Calculated properties

Al2GaInP4 (space group Pm, No. 6) (ε_[010] = -0.75%, uniaxial) was studied in GFN1-xTB (tight binding), where its average volume per atom equals 23 Å³/atom. Within MACE-MPA-0 (machine-learned potential), Pt6FeSi (space group P4/mmm, No. 123) is found to have an average volume per atom of 15 Å³/atom. Within GGA-PBEsol, ordered In0.25Ga0.75Sb (space group P3m1, No. 156) (under biaxial strain of +3% in the (0001) plane, other dimensions fixed) is found to have a mean nearest-neighbour (NN) spacing of 2.710 Å, a distance from gallium to the closest atom in its first coordination shell of 2.683 Å and a distance from Ga to its farthest first-shell neighbor of 2.736 Å. Ni3Fe (space group Pmmn) was studied in GGA-PBEsol, where its average volume per atom equals 11 Å³/atom. When Ni3Fe (Pm-3m) is measured, the volume is 11.14 Å³/atom (diffraction). Within PBE+SOC, Al2Sn (space group Immm, No. 71) is found to have a calculated E_g of 0.0 eV. FeS (space group F-43m, No. 216) was studied in PW91 (remark: doubtful: it includes the strain energy of another functional's geometry), where its heat of formation equals -0.3 eV atom⁻¹. As measured, FeS (α, P-62c) has a formation enthalpy of -96.2 kJ/mol (298 K). InScYN3 (space group I4mm, No. 107) ((100) biaxial strain, ε = +1%) was studied in r²SCAN, where its softest optical mode frequency at q = 0 (negative if unstable) equals 109.9 cm^-1. In3GaSb2As2 (space group P3m1) was studied in MACE-MPA-0 (machine-learned potential), where its heat of formation equals -0.2 eV atom⁻¹. Within PET-OMat-S (machine-learned potential), 14H-SiC is found to have an average volume per atom of 10 Å³/atom. Measurements on it find a volume of 10.35 Å³/atom (diffraction). Tl-1201 (TlCuBa2O5) (under biaxial strain of +3% in the (001) plane, other dimensions fixed) was studied in GGA-PBE, where its mean nearest-neighbour (NN) spacing equals 2.271 Å, its distance from barium to the closest atom in its first coordination shell equals 2.758 Å and its distance from Ba to its farthest first-shell neighbor equals 2.913 Å. Within GGA-PBE, AlPO4 (space group P21, No. 4) ((010) biaxial strain, ε = -3%) is found to have a ΔE vs. the undeformed cell of 5.361 meV/atom and a half-trace of the in-plane stress tensor (compression negative) of -1.697 GPa. wurtzite AlP (space group P63mc, No. 186) ((11-20) biaxial strain, ε = -2.4%) was studied in GW (G0W0 from LDA), where its calculated E_g (direct) equals 2.998 eV. In experiments on unstrained AlP (zincblende, F-43m), the smallest direct gap is 3.62 eV (298 K). Ag2S (space group Pn-3m, No. 224) was studied in GGA-PBEsol, where its average volume per atom equals 25 Å³/atom. Experiment gives Ag2S (P21/c) a volume of 17.97 Å³/atom (diffraction). Cu5Ni4Co (space group P-6m2, No. 187) ((0001) biaxial strain, ε = -0.75%) was studied in PET-MAD-S 1.6 (machine-learned potential), where its average volume per atom equals 11 Å³/atom. Within PBE+D3(BJ), ReMo3S8 (space group P-6m2) is found to have a density of states within about 0.4 eV of the Fermi energy of 0.254 states/eV per atom. Cd5Se4Te (space group I-4m2) was studied in WC, where its calculated E_g equals 0.2 eV. As measured, CdSe0.8Te0.2 (alloy, P63mc) has a band gap of 1.56 eV (film, optical absorption). Within GGA-PBE, Pd3Rb2Te4 (space group Fddd, No. 70) (ε_[100] = +2%, uniaxial) is found to have a lattice parameter a of 7.047 Å, a cell parameter along the b axis of 11.86 Å, a lattice constant c of 28.75 Å, a calculated density of 5.531 g/cm3, a mean nearest-neighbour (NN) spacing of 2.936 Å and a distance from tellurium to the closest atom in its first coordination shell of 2.649 Å. Within PET-OMat-S (machine-learned potential), Ta3Ti2C5 (space group C2/m) is found to have a bulk modulus of 287 GPa. Within GGA-PBE, Mg2Cd4S3Se3 (space group P3m1, No. 156) is found to have an effective mass of electrons of 0.13 m_0. AlGa5In2P8 (space group P3m1, No. 156) (ε_[1-100] = +3%, uniaxial) was studied in GGA-PBEsol, where its ΔE vs. the undeformed cell equals 6.872 meV/atom and its tension-positive uniaxial stress equals 3.502 GPa. Within GGA-PBE, ordered Ge0.75Si0.25 (space group R3m, No. 160) ((11-20) biaxial strain, ε = -2.4%) is found to have an average volume per atom of 22 Å³/atom. cubic HgTe (space group F-43m, No. 216) (at the lattice parameters of CdTe) was studied in PET-OMAD-S (machine-learned potential), where its bulk modulus equals 40 GPa. Measurements on unstrained HgTe (F-43m) find a bulk modulus of 47.59 GPa. CuScTe2 (space group P3m1, No. 156) (ε_[11-20] = -1%, uniaxial) was studied in GGA-PBE (remark: without LO-TO splitting), where its maximum zone-center phonon frequency (no LO-TO splitting) equals 220 cm^-1. Hf2CaSr2O7 (space group I4mm, No. 107) (pressure: 4.5 GPa) was studied in r²SCAN, where its effective mass of electrons equals 0.51 m_0.